Computed values

compound, space group, system, functional, remark, result, experiment
Mg2CdO3, "P4_2/mmc, No. 131", -, DFT (LDA), -, calculated smallest valence-to-conduction band gap at the same k-point 1.387 eV, -
Ga2AlBP4, "Amm2, No. 38", -1.5% [010] uniaxial strain, DFT-PBEsol, doubtful, static dielectric constant 12.1, -
zinc-blende GaN, "F-43m, No. 216", +1.5% [111] uniaxial strain, TM, -, strain energy E_s 3.020 meV/atom; applied uniaxial stress (σ > 0 for tension) 4.938 GPa, -
Zn4TaNbN6, "C2, No. 5", -, vdW-DF3-opt1, -, cell volume per atom 12.3 Å³/atom, -
CuH4WNS4, "I-4, No. 82", -, r²SCAN+D3(BJ), -, crystal density 3.816 g/cm^3; mean NN distance 1.680 Å; a-axis lattice constant 7.960 Å; c lattice constant 5.406 Å; mean distance between the copper site and the 4 closest atoms 2.296 Å, -
HfZrTi2Ta4Ge4, Amm2, at 16 GPa, optB86b-vdW, -, calculated band-gap energy 0.00 eV, -
Mg2CuIn, "Cmmm, No. 65", -, DFT-HSE06, -, calculated band-gap energy 0.00 eV, -
NaAu2AlF6, "R-3, No. 148", with the lattice vectors of NaAg2AlF6, DFT-r2SCAN, -, static dielectric constant 8.9, -
K2ZnGeCl6, R3, -, AM05, -, E_form -1.33 eV/atom, -
NbNiPt, C2/c, +1.5% biaxial strain in the (001) plane, DFT-PBEsol, without LO-TO splitting, highest-frequency Γ mode without LO–TO splitting 277 cm-1, -
ZnAlGaSe4, "I-4, No. 82", -, DFT (LDA), -, bulk modulus B 47 GPa, -
YHf2B6, P6/mmm, -, DFT-PBEsol, without LO-TO splitting, highest-frequency Γ mode without LO–TO splitting 817 cm-1, -
Hf2GaN, "P6_3/mmc, No. 194", -, DFT-HSE06, -, C33 291.0 GPa; C44 124.8 GPa; Voigt-Reuss-Hill Poisson ratio ν_VRH 0.224; polycrystalline longitudinal sound velocity 5.246 km/s; transverse elastic wave velocity in the polycrystal 3.131 km/s; Debye temperature from elastic constants 414.4 K, -
YAuSe2, "R-3m, No. 166", -, DFT-r2SCAN, without LO-TO splitting, highest-frequency Γ mode without LO–TO splitting 254 cm-1, -
3R-TaS2, "R3m, No. 160", "-3% [0001] uniaxial strain, lateral dimensions fixed", r²SCAN+D3(BJ), without LO-TO splitting, highest-frequency Γ mode without LO–TO splitting 413 cm-1, "unstrained TaS2 (2H, P63/mmc): highest zone-centre phonon = 400 cm⁻¹ (Raman spectroscopy)"
GaAl3N3P, Cm, -, TM, -, cell volume per atom 12.8 Å³/atom, -